Calculated properties

Q: What does HSE12s give for ZrTiSSe3 [Pm]?
A: The theoretical minimum direct band gap is 0.832 eV.

Q: What does PBE0-1/3 give for Mg2Cd4Se2S3Te [Cm]?
A: The theoretical minimum direct band gap is 3.033 eV.

Task: estimate the hybrid DFT (HSE06) result for GaAl4P5 [I-4m2] (on the lattice of GaAl4As5).
Answer: polycrystalline P-wave velocity 7.224 km/s, polycrystalline transverse sound velocity 4.498 km/s and Θ_D (elastic) 520.0 K

Q: What does BEEF-vdW give for TiSn2NbTe8 [P3m1]?
A: The formation energy is -0.26 eV atom⁻¹.

In experiments on unstrained Si3N4 (P63/m), the volume is 10.39 Å³/atom (200 K, diffraction).
Task: estimate the hybrid DFT (HSE06) result for cubic Si3N4 (-1.5% biaxial strain in the (111) plane).
Answer: mean atomic volume 8.0 Å³ per atom

Q: What does DFT (PBEsol) give for V5S4 [I4/m] (+2.4% biaxial strain in the (100) plane)?
A: The theoretical band gap is 0.00 eV.

Q: What does DFT (r2SCAN) give for Mn3Pd2Ni [Imma]?
A: The magnetic moment per atom is 2.32 Bohr magnetons per atom.

Q: What does rigid-ion Morse (force field) give for tetragonal CaTiO3 (+1.5% uniaxial strain along [110], other dimensions held) (remark: without LO-TO splitting)?
A: The top zone-centre optical mode is 883 1/cm.

Task: estimate the WC result for Ga4Al2As3P3 [P3m1].
Answer: formation energy -0.40 eV atom⁻¹

Task: estimate the HSE06+D3(BJ) result for C7H5IO2 [P21] (at 4.5 GPa).
Answer: lowest zone-centre optic mode frequency (negative when imaginary) 42.90 1/cm

Task: estimate the MS0 result for Zr6AlGaP [P-6].
Answer: theoretical band gap 0.00 eV

Q: What does RPA@r²SCAN give for AlSH [P-6m2] (remark: doubtful: it includes the strain energy of another functional's geometry)?
A: The formation energy is -0.26 eV atom⁻¹.